Q: What does hybrid DFT (HSE06) give for cubic RhBiSe (No. 198) (under an applied pressure of 3 GPa)?
A: The volume is 20.3 Å³ per atom.

Q: What does PET-OMat-S (machine-learned potential) give for monoclinic Rb₂KNaCu₂As₂ (No. 6)?
A: The volume is 29.0 Å³ per atom.

Q: What does DFT (r2SCAN) give for tetragonal W₄Ni (No. 87)?
A: The volume is 15.1 Å³ per atom.

Task: estimate the PET-OMat-S (machine-learned potential) result for Nb2TaVSn4Sb4 (I4mm).
Answer: volume 21.9 Å³ per atom

Task: estimate the DFT-PBEsol result for tetragonal Ni₂AuZn (No. 139) (-0.75% isotropic strain within the (001) plane).
Answer: volume 12.6 Å³ per atom

Q: What does DFT-PBEsol give for rhombohedral KAgCl₃ (No. 167) (-0.8% isotropic strain within the (0001) plane)?
A: The volume is 24.7 Å³ per atom.

Q: What does MACE-MPA-0 (machine-learned potential) give for Hf2FePtSb2 (I-42d) (-2.4% biaxial strain in the (001) plane)?
A: The volume is 19.6 Å³ per atom.

Task: estimate the rVV10 result for C10H9BrClNO2 (P21) (at 4 GPa).
Answer: volume 9.1 Å³ per atom
In experiments on C10H9BrClNO2 (P21) at ambient pressure, the volume is 10.69 Å³/atom (110 K, diffraction).

Q: What does r2SCAN+rVV10 give for orthorhombic Zr₃TiTa₂Ge₄ (No. 38)?
A: The volume is 17.7 Å³ per atom.

Task: estimate the CHGNet 0.3.0 (machine-learned potential) result for monoclinic Ni₂Fe (No. 10).
Answer: volume 11.0 Å³ per atom

Task: estimate the DFT-PBEsol result for orthorhombic InAl₃P₃Sb (No. 25).
Answer: volume 23.6 Å³ per atom

Task: estimate the DFT (r2SCAN) result for C15 TiCr₂ (under an applied pressure of 4 GPa).
Answer: volume 12.9 Å³ per atom
In the lab, TiCr2 (P63/mmc) at ambient pressure shows a volume of 14.05 Å³/atom (diffraction).

Q: What does DFT-PBEsol give for tetragonal BeAg₂SnSe₄ (No. 121) (-1% isotropic strain within the (001) plane)?
A: The volume is 23.6 Å³ per atom.

Q: What does SOGGA11 give for tetragonal Ta₄RhIn (No. 97)?
A: The volume is 18.7 Å³ per atom.

Q: What does PET-OMat-S (machine-learned potential) give for orthorhombic Ce₃Pt₄Ge₂Si₂ (No. 71) (under an applied pressure of 1.5 GPa)?
A: The volume is 19.6 Å³ per atom.

Q: What does DFT-PBEsol give for Lu6Se5 (C2/m) (+1.6% biaxial strain in the (001) plane)?
A: The volume is 22.8 Å³ per atom.

Q: What does HSE06+D3(BJ) give for triclinic C₃₀H₁₆N₉ (No. 2)?
A: The volume is 11.4 Å³ per atom.
Measurements on it find a volume of 11.43 Å³/atom (100 K, diffraction).

Q: What does DFT-PBEsol give for tetragonal La₂Ni₃ZnSb₄ (No. 115)?
A: The volume is 20.4 Å³ per atom.

Task: estimate the PET-OMAD-S (machine-learned potential) result for Sr2CaMgCu4Sb4 (C2/m) (-0.5% biaxial strain in the (001) plane).
Answer: volume 22.6 Å³ per atom

Q: What does PET-OMAD-S (machine-learned potential) give for Y4SnBiS2 (P2/m)?
A: The volume is 24.7 Å³ per atom.

Task: estimate the r2SCAN+rVV10 result for monoclinic VNi₂Te₆ (No. 12).
Answer: volume 25.2 Å³ per atom

Task: estimate the DFT (r2SCAN) result for tetragonal ZrNbGe (No. 129).
Answer: volume 18.7 Å³ per atom

Q: What does DFT (r2SCAN) give for U2NiZnSn2 (P-6m2) (+3% biaxial strain in the (0001) plane)?
A: The volume is 20.9 Å³ per atom.

Q: What does DFT-PBEsol give for orthorhombic La₂CuO₄ (+1% isotropic strain within the (001) plane)?
A: The volume is 13.4 Å³ per atom.
Measurements on unstrained La2CuO4 (Cmce) find a volume of 13.63 Å³/atom (diffraction).